First-principles data

formula & symmetry & system & measured & method & remark & average volume per atom [Å3/atom] \\
\hline
MgB4 & Pnma & +3.6% biaxial strain in the (001) plane & unstrained MgB4 (Pnma): volume = 9.04 Å³/atom (diffraction) & GGA-PBEsol & - & 9.2 \\
W4AuGeC2 & P-6m2 & - & - & GGA-PBEsol & - & 13.4 \\
Co$_3$AgCu$_3$ & I4mm & - & - & GGA-PBEsol & - & 11.7 \\
MoW6Al & P4/mmm & - & - & r2SCAN meta-GGA & - & 15.8 \\
orpiment (As2S3) & P21/c & -2.4% uniaxial strain along [001] & unstrained As2S3 (P21/c): volume = 23.14 Å³/atom (diffraction) & MACE-MPA-0+D3(BJ) (machine-learned potential) & - & 22.5 \\
Li$_2$CaY$_3$S$_6$ & C2/m & - & - & HSE06 hybrid DFT & - & 20.9 \\
Sr$_3$WO$_6$ & C2/m & - & - & HSE06 hybrid DFT & - & 14.9 \\
CrMnAs$_2$ & Pmn2$_1$ & biaxial ε$_∥$ = +0.5%, (100) plane & - & HSEsol & doubtful: it relaxed to a cell whose proportions differ from the given one's by over 8% & 17.2 \\
VAg$_8$ & I4/mmm & ferromagnetic (110) planes stacked antiferromagnetically & - & GGA-PBEsol & - & 16.6 \\
Zr$_{15}$Ru & Pm$\bar{3}$m & - & - & PET-OMat-S (machine-learned potential) & - & 22.4 \\
FrLi$_3$S$_2$ & P$\bar{3}$m1 & - & - & vdW-DF2 & - & 34.2 \\
Ti$_5$VSn$_2$O$_2$ & Amm2 & - & - & PET-OMat-S (machine-learned potential) & doubtful: it relaxed to a cell whose proportions differ from the given one's by over 8% & 15.1 \\
Ca2In & Cmc21 & - & Ca2In (Pnma): volume = 32.53 Å³/atom (diffraction) & GGA-PBEsol & - & 31.7 \\
Ba$_5$AuZn$_4$ & P4/mmm & - & - & GGA-PBEsol & - & 31.3 \\
BaMgSbH & P4/nmm & - & - & SevenNet-0 (machine-learned potential) & - & 26.3 \\
Cu$_2$CoPbSe$_4$ & I$\bar{4}$2m & - & - & GGA-PBEsol & - & 22.4 \\
Ru$_2$AgCu$_4$ & R3m & biaxial ε$_∥$ = +0.75%, (0001) plane & - & r2SCAN meta-GGA & - & 13.2 \\
Ti$_5$Si & Cmmm & under 5 GPa & - & r2SCAN meta-GGA & - & 15.6 \\
AlTaNi$_2$ & P4/mmm & - & - & GGA-PBEsol & - & 12.7 \\
LiBi$_2$NbO$_6$ & R3 & - & - & HSE06 hybrid DFT & - & 13.6 \\
CoAg4Ni3 & Pm & - & - & EAM (force field) & - & 14.5 \\
Zr$_3$Pt$_2$NiGe$_3$ & P3m1 & biaxial ε$_∥$ = -1%, (11$\bar{2}$0) plane & - & r²SCAN+SOC & - & 18.4 \\
MgNi2Al & P4/mmm & - & - & mBEEF & - & 12.6 \\
Ce2CN2O2 & P-3m1 & - & - & GGA-PBEsol & - & 15.3 \\
FeIrPt6 & I4/mmm & - & - & r2SCAN meta-GGA & - & 14.9 \\
Pt2Cu3 & R-3m & - & - & HSE12s & - & 13.5 \\
RbAuC$_2$ & P4/mmm & - & - & HSE06 hybrid DFT & - & 27.0 \\
RuTi$_4$Al$_5$ & P4/mmm & - & - & HSE06 hybrid DFT & - & 15.6 \\
LiCoC$_4$O$_4$ & P$\bar{4}$3m & - & - & r2SCAN meta-GGA & - & 17.2 \\
Sc$_2$Cu$_2$In & P4/mbm & - & - & GGA-PBEsol & - & 17.5 \\
Ga$_2$Al$_4$AsBi$_5$ & P3m1 & biaxial ε$_∥$ = -1%, (11$\bar{2}$0) plane & - & GGA-PBEsol & - & 29.9 \\
YScGa$_6$ & P4/mmm & - & - & DFT-LDA & - & 17.0 \\